PbTe (P63/mmc); GFN1-xTB (tight binding); volume: 30.1 Å³/atom [experiment: PbTe (Fm-3m): volume 33.60 Å³/atom (diffraction)]
Sr2TiNbO6 (P4/mmm), [100] axis strained uniaxially by +3%; PBEsol; volume: 12.6 Å³/atom
Re2MoO9 (P4/mmm); PET-MAD-S 1.6 (machine-learned potential); volume: 13.3 Å³/atom
Mn3RuGe4 (R3), at p = 4 GPa; SevenNet-0 (machine-learned potential); volume: 13.3 Å³/atom
Cd6ZnS7 (I-4m2), (110) plane strained biaxially by -3%; LDA; volume: 22.8 Å³/atom
AuBr (P42/ncm), (001) plane strained biaxially by +1.2%; r²SCAN+D3(BJ); volume: 27.7 Å³/atom [experiment: unstrained AuBr (P42/ncm): volume 28.02 Å³/atom (diffraction)]
Ag2ZnSnS4 (I-42m); PET-MAD-S 1.6 (machine-learned potential); volume: 22.9 Å³/atom
TiTa2CN2 (P-6m2); PET-OMat-S (machine-learned potential); volume: 10.8 Å³/atom